Calculated properties

1. ClINa2 (Amm2): PBE (remark: doubtful) harmonic mean of the directional hole effective masses 0.843 mₑ
2. BiNbO4 (I-4m2), P = 10 GPa: r2SCAN calculated electronic band gap 0.9 eV [experiment: BiNbO4 (phase not stated) at ambient pressure: band gap 2.6 eV]
3. TiSiO4 (P-6m2), +3% uniaxial strain along [1-100]: PBE (remark: doubtful) effective mass of electrons 8.11 mₑ
4. As3BiNi4 (Pmm2): MACE-MPA-0 (machine-learned potential) Hill-averaged shear modulus G_H 39.07 GPa, E_VRH 105.5 GPa, Poisson's ratio (Voigt–Reuss–Hill average) 0.351, v_L (polycrystal) 4.398 km/s, isotropic aggregate V_S 2.109 km/s, Debye temperature from elastic constants 281.4 K
5. Bi5Pb (P-62m), P = 6 GPa: r2SCAN (remark: doubtful) average DOS within approximately ±0.2 eV of the Fermi level 0.506 states/eV per atom
6. NiPtSn2 (P-3m1): PBE (remark: without LO-TO splitting) highest-frequency Γ mode without LO–TO splitting 226 cm-1
7. Sr2CuO3 (Immm), +1% biaxial strain in the (001) plane: PBEsol volume per atom 14 A^3/atom [experiment: unstrained Sr2CuO3 (Immm): volume 14.54 Å³/atom (diffraction)]
8. ScCu2InO4 (P-3m1): MACE-MPA-0 (machine-learned potential) volume per atom 14 A^3/atom